Simulation summary

DFT (PBE) run on FeCoPdNi (Pmmm), -1.5% uniaxial strain along [010] finished: magnetic moment per atom = 1.4 Bohr magnetons per atom [observed: unstrained Fe0.25Co0.25Ni0.25Pd0.25 (alloy, Fm-3m): saturation moment per atom 1.458 μB (50 K, isothermal magnetization curve)]